Within r2SCAN+D3(BJ), HfPtS4 (space group P2/m) is found to have a hole effective mass mh* harmonically averaged over directions of 0.675 mₑ.

Within PBE, In2O2Te (space group I4/mmm) is found to have an average volume per atom of 18 Å³/atom.

Bi2Se3 (space group Pnma) (biaxial ε∥ = -1%, (100) plane) was studied in PBE+D3(BJ), where its elastic strain energy equals 1.405 meV/atom and its average of the two in-plane principal stresses (tension taken as positive) equals -0.829 GPa.

Within LDA, WMoIrO9 (space group P4mm) (remark: doubtful: it includes the strain energy of another functional's geometry) is found to have a formation energy per atom of -1.8 eV atom⁻¹.

Within PBE, ScAlN2 (space group Cm) (biaxial ε∥ = -1.5%, (010) plane) is found to have a hole effective mass mh* harmonically averaged over directions of 2.912 mₑ, an elastic strain energy of 4.418 meV/atom and an average of the two in-plane principal stresses (tension taken as positive) of -3.595 GPa.

Within PBEsol, SiO2 (space group P1) (biaxial ε∥ = +1%, (001) plane) is found to have an effective mass of electrons of 0.58 mₑ. In experiments on SiO2 (amorphous), the electron mass is 0.5 m_e (film, tunnelling effective mass, thermally grown thin oxide, Fowler-Nordheim tunnelling).

Within PET-OMAD-S (machine-learned potential), Ga6AlAs7 (space group R3m) (+1.5% strain applied along the [1-100] axis) is found to have an average volume per atom of 23 Å³/atom.

Within PBEsol, HfTiNb2O8 (space group I-42m) (remark: doubtful) is found to have a net magnetic moment μ of 0.2 μB/atom.

A 2D sheet of BN (-1.2% uniaxial strain along the shortest lattice vector) was studied in PBEsol, where its calculated lowest direct bandgap equals 4.655 eV.

Within rev-vdW-DF2, GeBi2Ga2Te7 (space group P-3m1) is found to have an average volume per atom of 30 Å³/atom.

Within r2SCAN, Ba2BiTaO6 (space group P4/mmm) (in the Pb2BiTaO6 lattice) (remark: doubtful) is found to have an electronic density of states near the Fermi level (within about 0.2 eV) of 0.099 states/eV per atom.

CrNO4 (space group Cmcm) was studied in SevenNet-0 (machine-learned potential) (remark: doubtful: it relaxed to a cell whose proportions differ from the given one's by over 8%), where its shear modulus (VRH average) equals 16.17 GPa, its VRH Young's modulus equals 43.73 GPa, its ν_VRH equals 0.352, its longitudinal sound velocity vl (polycrystalline) equals 4.881 km s⁻¹, its polycrystalline transverse sound velocity equals 2.333 km s⁻¹ and its θD from the mean sound velocity equals 340.1 K.

Within r2SCAN, InCo7O12 (space group Im-3) is found to have a maximum atom-resolved spin moment of 1.900 μB.

SrLaGaO4 (space group I4mm) (in the SrLaAlO4 lattice) was studied in MACE-MPA-0 (machine-learned potential) (remark: without LO-TO splitting), where its ω_max(Γ) equals 691 1/cm. In experiments on unstrained SrLaGaO4 (alloy, I4/mmm), the highest zone-centre phonon is 663.2 cm⁻¹ (300 K, infrared reflectance fit).

Within PBE0, a sheet of Ga6Te3Se2S (+6% uniaxial strain along a shortest lattice vector, other dimensions held) (remark: doubtful) is found to have an E_vac − E_CBM of 4.3 eV.

Within MACE-MPA-0 (machine-learned potential), V2SeS (space group P-6m2) (remark: not the ground state; doubtful: it relaxed to a cell whose proportions differ from the given one's by over 8%) is found to have an elastic modulus C44 of 108.1 GPa.